DFT results

Calculations on SbGaO2Se [P4mm] with GGA-PBEsol yield an a of 3.753 Å, a c of 5.795 Å, a density ρ of 6.152 g/cm³, an average nearest-neighbour interatomic distance of 2.132 Å and an average nearest-neighbor distance for selenium atoms of 2.344 Å.
With TASK, we obtain for a 2D form of SbSeCl [R-3m] (1-layer) (remark: doubtful) an electron affinity of 4.64 eV.
With HSE, we obtain for As substituting for N in HfNH [F-43m] (7.69% As) a computed largest energy gap near the Fermi level of 2.353 eV and a computed energy gap between occupied and unoccupied states of 2.353 eV.
Calculations on Lu4Sr2BaO9 [R3] with HSE yield a computed VBM–CBM gap of 5.05 eV.
Calculations on a neutral vacancy on the O sublattice (site 4 of 4) in CaSb2O4 [C2/m] (28-atom supercell) with SG4 (remark: doubtful) yield a computed largest energy gap near the Fermi level of 0.851 eV.
With HSE, we obtain for ordered Nb2BSn0.5Ge0.5 [P-6m2] a D(E) averaged from about 0.4 eV below to about 0.4 eV above EF of 0.384 states/eV per atom.
Calculations on Sn on the vanadium site in W3V2N5 [P-6m2] (substituted fraction x = 1/8) with GGA-PBEsol (remark: doubtful: the cells may differ in a second way, such as a distortion that only some of them made, so their differences needn't come from the stated change) yield a ΔE_sub of 5.82 eV.
Experiment gives undoped Ga4SnS7 (Pc) a band gap of 3.1 eV. With HSE, we obtain for Cl on the S site (site 4 of 7) in Ga4SnS7 [Pc] (substituted fraction x = 1/14) a computed largest energy gap near the Fermi level of 1.964 eV and a computed energy gap between occupied and unoccupied states of 0.000 eV.
Calculations on As on the Si site (site 2 of 2) in ordered Pt2Ge0.2Si0.8 [P-1] (substituted fraction x = 1/8) with HSE (remark: doubtful: it includes the strain energy of another functional's geometry) yield a ΔE_sub of 1.59 eV.
Calculations on the (100) surface of Ag2TlAsS4 [I222] (10.0 Å film) with LDA (remark: doubtful: this method may have relaxed the cell to another structure than the given one) yield an electron affinity of 4.71 eV.
Calculations on a neutral As vacancy (site 4 of 4) in In5Ga3P3As5 [Pmm2] (32-atom cell) with GGA-PBEsol (remark: doubtful) yield a M_tot per cell of 0.231 Bohr magnetons and a largest atomic spin magnetic moment of 0.022 Bohr magnetons.
Calculations on Al on the Ga site in Ga2InZr2 [P4/mbm] (substituted fraction x = 1/12) with GGA-PBEsol yield a ΔE_sub of 0.40 eV.